DFT results

| crystal | symmetry | system | functional | remark | result | measured |
|---|---|---|---|---|---|---|
| borosilicate glass (BSG) with 4 B atoms per 15 Si atoms (Si30B8O72 cell) | - | one Ar atom | r2SCAN+rVV10 | not checked against measurements; the glass is a bond-switching model | insertion energy at the most favorable site (from the gas phase, negative when bound, median across 5 cells) -0.27 eV; median of the minimum-energy-site solution energies of 5 cells (ZPVE included, free gas as reference, negative means bound) -0.27 eV | - |
| KNbO3 in its perovskite form | - | (001) film, 0% epitaxial strain, R3m structure | r2SCAN+rVV10 | not checked against measurements | O weight at the valence band maximum (VBM) 1; CBM Nb fraction 0.84; CBM O fraction 0.15 | - |
| aqueous [Sb(SO4)(OH)(H2O)2] | - | seesaw, singlet, ligand bound by 1 sulfuryl O; ligand, in any protonation state: sulfate | ωB97M-V/SMD//B3LYP-D4 with no outer waters | - | highest occupied molecular orbital (HOMO) energy -10.306 eV; energy of the lowest unoccupied molecular orbital (which may be diffuse) 0.353 eV; continuum solvation free energy ΔG_solv -265.7 kJ mol⁻¹; total dipole μ_tot 22.20 D | - |
| 4H hexagonal CaZrO3 | - | stress-free | HSE06 on r2SCAN+rVV10 geometries | not checked against measurements; the 4H hexagonal cell's phonons weren't tested | energy relative to perovskite 472.9 meV per formula unit | - |
| free pair of neutral strontium and gold atoms | - | for the lowest state found, signed by the polarity of the gold end | scalar-relativistic r2SCAN | - | μ at 0.35 Å separation -2.32 D; μ at 0.4 Å separation -4.46 D; μ at 0.45 Å separation -1.47 D; μ at 0.5 Å separation -0.41 D; μ at 0.6 Å separation -3.81 D; μ at 0.7 Å separation -5.13 D | - |
| silica (SiO2) | - | recoiling Si atom, alpha-quartz lattice, 180-atom simulation box at 0 K, single 39.1 eV recoil event along [0.5 0.5 -1 -0.51] from a site 4-fold coordinated by O, 36° off head-on with a bonded neighbor, O atom 3.4 Å along and 0.7 Å off the launch line | r2SCAN molecular dynamics | - | primary knock-on atom (PKA) kinetic energy Ek at a simulation time of 37.69 fs 3.10 eV; primary knock-on atom (PKA) kinetic energy Ek at a simulation time of 54.48 fs 0.89 eV; primary knock-on atom (PKA) kinetic energy Ek at a simulation time of 82.16 fs 0.19 eV; primary knock-on atom (PKA) kinetic energy Ek at a simulation time of 123.55 fs 3.30 eV; primary knock-on atom (PKA) kinetic energy Ek at a simulation time of 183.43 fs 0.33 eV; primary knock-on atom (PKA) kinetic energy Ek at a simulation time of 275.5 fs 0.09 eV | - |
| interstitial N2 molecule in a-GaZnO with Ga:Zn = 5:1 | - | site next to a void, relaxing at q = 0 to an N2 molecule with no N–metal bonds, Fermi level at the CBM, referenced to gas-phase N2 | HISS | a learned potential made the glass; not checked against measurements; without dispersion; one site in one model | charged-state formation energy (q = 0) 1.08 eV | - |
| one Bi atom on free-standing monolayer 1H-MoS2 with O in place of both S atoms of one column | - | where it lands | r2SCAN+rVV10 | this method missed its lab check | out-of-plane distance from the centre plane of the sheet 4.05 angstrom | - |
| cleavage of the WF–H bond in gas-phase WHF | - | - | ωB97M-V//ωB97X-D3(BJ) | not checked against measurements | 0 K bond dissociation energy 3.13 eV | - |
| cubic nickel disilicide (NiSi2) | #225 | off-center N on Si's site | PBEsol + defect scattering theory | not checked against measurements; the real crystal may never be dilute in its defects; a host atom left its site as it relaxed | residual resistivity increase per at.% of defects, dilute limit 25.7 μΩ cm per at.% | - |
| cubic scandium trialuminide (Al3Sc) | #221 | free-standing 0.95 nm diameter [110] nanowire, 24-atom Al18Sc6 repeat unit, axial transport at 300 K | RPBE on rescaled r2SCAN geometries | not checked against measurements | ballistic-limit conductance (chemical potential shift Δμ = -0.2 eV) 3.43 G₀; ballistic-limit conductance (chemical potential shift Δμ = -0.1 eV) 5.69 G₀; ballistic-limit conductance (chemical potential shift Δμ = +0.1 eV) 3.19 G₀; ballistic-limit conductance (chemical potential shift Δμ = +0.2 eV) 4.27 G₀ | - |
| gaseous HfF2 | - | name: hafnium difluoride | PBE0-D3(BJ)//ωB97X-D3(BJ) | not checked against measurements | anion vertical electron detachment energy (VEDE) 1.16 eV | - |
| tetragonal tantalum phosphide (TaP) | #109 | free-standing 0.43 nm thick (112) film, asymmetric slab of 4 atomic layers, Ta-terminated top surface | r2SCAN meta-GGA | - | theoretical bandgap 0.09 eV | undoped TaP (I41md): band gap = 0 eV (metallic, no gap) |
| H/Si0.25Ge0.75(001)-(2×1) (covered except at the reacting site) | - | band of the antisymmetric Si-H stretch of SiH3 bonded to Si (4 modes per cell) at the reacting site after the step Si2H6(g) → SiH3* + SiH3* (at the two atoms of one dimer (bare Si and bare Si)), in-plane cell area of 2.5 nm² | r2SCAN+rVV10 | not checked against measurements; this method's intensities are noisy on Si and Ge, and weak ones by twofold or more; the product may have lower forms | integrated IR absorption intensity per cell, polarised along the surface normal 21 km/mol | - |
| SiH2Cl2 adsorbed on Si-terminated C49-TiSi2(021) (axes a < c < b) | - | - | r2SCAN+rVV10//rev-vdW-DF2 | the same calculation in rev-vdW-DF2 missed its lab check; some starts fell apart, so it may be short-lived | adsorption energy E_ads (negative = bound) -0.33 eV; formation energy w.r.t. HCl(g) + SiH4(g) + H2(g) -2.00 eV | - |
| gallium arsenide (GaAs) | - | Ti_{Ga} center, μ_tot(q = +1) = 0 μB, μ_tot(q = 0) = 1 μB | DD-r2SCAN + one-dimensional multiphonon theory with HSE06 coupling | other routes probably dominate; such values missed their lab check badly, and real capture can be far faster | direct nonradiative multiphonon hole capture cross section at T = 300 K, initial charge state 0 2.7e-21 cm² | - |
| polar orthorhombic (Pca21) Hf0.5Zr0.5O2 with Zn on 3.12% of the cation sites and compensating vacancies on 1.56% of the O sites | - | (001) film at -2% biaxial strain, one quasi-random Zr16Hf15ZnO63 cell | r2SCAN+rVV10 | - | crystal density 8.288 g/cm³; effective infrared-active mode frequency 316 cm-1 | - |
| the reaction CH2NH* → CH2N* + H* on Ni/Si-terminated NiSi(010) (axes b < a < c) | - | - | optB88-vdW//rev-vdW-DF2 | not checked against measurements | reaction energy relative to isolated adsorbed species, without coadsorbate interactions 0.46 eV | - |
| 4H-silicon carbide | - | O_{C}–P_{Si} center, lowest-energy configuration for each charge state | HSE06 hybrid DFT | the pair may not be bound; not checked against measurements | variation in defect formation energy with Fermi level at the top of the valence band, charge state +3, isotropic volume change of -1.5% -30 meV; variation in defect formation energy with Fermi level at the top of the valence band, charge state +3, isotropic volume change of +1.5% 27 meV; strain-induced shift in formation energy under -2% in-plane biaxial strain on (001), q = +3, EF = E_VBM 231 meV; strain-induced shift in formation energy under +2% in-plane biaxial strain on (001), q = +3, EF = E_VBM 205 meV; E_form(ε = -1%) − E_form(ε = 0), uniaxial σ ∥ [100], q = +3, EF = EV, lowest-energy orientation 145 meV; E_form(ε = +1%) − E_form(ε = 0), uniaxial σ ∥ [100], q = +3, EF = EV, lowest-energy orientation 64 meV | - |
| oxygen vacancy in amorphous In–Ga–O (In:Ga = 1:1) | - | EF = E_CBM, μ = ½E(O2) | HSE06 (relaxed in HSE06) | a learned potential made the glass; not checked against measurements | standard deviation over samples of the formation energy at the most stable site, charge +2 0.20 eV; standard deviation over samples of the formation energy at the most stable site, charge 0 0.21 eV | - |
| surface reaction CH2CHC(CCH)CHC* + O* ⟶ CHCHC(CCH)CHC* + OH* on the Ru(10-15) slab | - | - | optB88-vdW//rev-vdW-DF2 | the same calculation in rev-vdW-DF2 missed its lab check | Ea relative to separately adsorbed reactants 1.83 eV | - |
| coherent Rh(111)/Ru(0001) interface doped with O | - | Γ = 1/0.75 atoms/nm², 1:1 interface supercell, twisted by 0°, Ru lattice strained -0.6% and -0.6% | RPBE | the same calculation in r2SCAN missed its lab check; an idealized interface, with no sites tried inside the Ru; the conductor would break within itself first | change in ideal work of separation per segregant atom, Rice-Wang thermodynamic model, segregant on the Ru fracture surface (negative if embrittling) -3.83 eV | - |
| (0001) surface of β-Si3N4 covered by 6.0 NH2 and 6.0 NH per nm² | - | reaction N-SiCl3* + H → N-SiCl2* + HCl (ligand's removal by a hydrogen atom; following N-H* + SiCl4 → N-SiCl3* + HCl; the grafted Si is bonded to one NH of the surface), A = 1.50 nm² per surface cell | r2SCAN+rVV10 | not checked against measurements; a lower path may exist | transition-state energy relative to the adsorbed state 0.59 eV; ETS − E(separated reactants) 0.48 eV; reverse activation energy from the adsorbed products 0.41 eV; overall activation energy, largest rise from any state to a later one, with desorption included 0.59 eV | - |
| hydrogenated amorphous silicon carbon nitride (SiCN:H) with 39 at.% H (model composition Si36N22C28H54) | - | reaction Si-CH3 + CH3OH → Si-OCH3 + CH4 of one molecule with one Si-CH3 bond, representative scissile bond of 1.87 Å, attacked Si center bearing 1 N and 3 C, departing C bearing 3 H and 1 Si, angled 111°, 111° and 112° from that bond | transition-state theory on r2SCAN+rVV10 | not checked against measurements; the glass is a bond-switching model; no tunnelling or back reaction | lg A at 25 °C (prefactor A in s⁻¹, incl. ZPVE contribution) 15.0; common logarithm of the rate constant in s⁻¹ at T = 400 °C, given a molecule neighboring the bond -4.3; log10 of the reaction rate per bond in s⁻¹ at 400 °C, in equilibrium with the gas at 1 bar -8.6; lg A at 400 °C (prefactor A in s⁻¹, incl. ZPVE contribution) 13.7; common logarithm of the rate constant in s⁻¹ at T = 900 °C, given a molecule neighboring the bond 3.0; log10 of the reaction rate per bond in s⁻¹ at 900 °C, in equilibrium with the gas at 1 bar -2.8 | - |
| antipolar orthorhombic (Pbca) ZrO2 with Sc on 6.25% of the cation sites and F on 3.12% of the anion sites | - | stress-free, one quasi-random Zr30Sc2O62F2 cell | DFT-LDA | not checked against measurements | shortest pseudocubic lattice parameter 4.983 angstrom; median of the three pseudocubic lattice parameters 5.034 angstrom; long-axis lattice parameter of the pseudocubic cell 5.205 angstrom | - |
| aqueous cleavage of the Si-O bond of Si(OH)2-O in the ring Si(OH)2O(Si(OH)2O)3 (a cluster model of SiO2) by water (helped by H3PO4) | - | microsolvated by 3 extra waters, 1 mol/L etchant, associative route | ωB97M-V/SMD//B3LYP-D4 | this method missed its lab check; the change with temperature is unreliable | activation free energy at 80 °C (largest rise from the reactants or any earlier minimum) 77.7 kJ mol⁻¹; log10(k_Eyring/s⁻¹) per bond at 80 °C with 1 mol/L etchant 1.4; activation free energy at 160 °C (largest rise from the reactants or any earlier minimum) 96.1 kJ mol⁻¹; log10(k_Eyring/s⁻¹) per bond at 160 °C with 1 mol/L etchant 1.4 | - |
| gas-phase dissociative ionization e⁻ + BH2(SMe) → BH2 + SMe⁺ + 2 e⁻ | - | - | ωB97M-V//ωB97X-D3(BJ) | not checked against measurements | thermochemical reaction threshold ΔE(0 K) 14.01 eV | - |
| gas-phase conversion of Pt(CH2CHCH2)2 to Pt(CH2CHCH2)(SiH3) via silylation by SiH4 with release of CH3CHCH2 | - | - | r2SCAN-D4//ωB97X-D3(BJ) | not checked against measurements; the saddle lies below the separated products; part of the path wasn't followed, so the barrier may be higher | enthalpy of activation at 298 K (singlet pathway, from separated reactants) 33.6 kJ mol⁻¹ | - |
| F in place of one Ti atom 4.5 Å below the Ti(0001) surface | - | F relaxes off the site | BEEF-vdW on rescaled rev-vdW-DF2 geometries | the same calculation in rev-vdW-DF2 missed its lab check on pure metals; magnetic, but relaxed without spin | substitution energy of F for Ti (F referenced to gas-phase HF minus ½ H2, Ti to solid Ti) 0.57 eV | - |
| gas-phase reaction WOBr3 → WOBr2 + Br | - | - | a collision-limit estimate on ωB97M-V//PBE0-D3(BJ) with Lindemann falloff | not checked against measurements; a ground state's spin is unsure | upper bound on the rate constant as log10(k/s⁻¹), 300 °C, 100 Pa N2 -10.6 | - |
| adsorbed SiCl3I on Si-terminated tetragonal MoSi2(112) | - | - | RPBE//rev-vdW-DF2 | the same calculation in rev-vdW-DF2 missed its lab check | adsorption energy E_ads (negative = bound) 0.23 eV; formation energy relative to HCl(g), SiH4(g), HI(g) and H2(g) -2.38 eV | - |
| Si(001)-2×1 with H background coverage around the reaction site and one Sb atom just beneath that site | - | reaction Ge2H6(g) → GeH3* + GeH3* (dissociative adsorption) at the two atoms of one dimer (bare Si and bare Si), A = 2.36 nm² per surface cell | r2SCAN+rVV10 | - | TS bond distance Ge-Si, shorter of the two bonds formed in the reaction 2.59 angstrom; TS bond distance Ge-Si, longer of the two bonds formed in the reaction 3.75 angstrom; R(Ge-Ge) in the transition-state geometry, bond broken 2.55 angstrom; νi(TS), lower bound 104 cm-1 | - |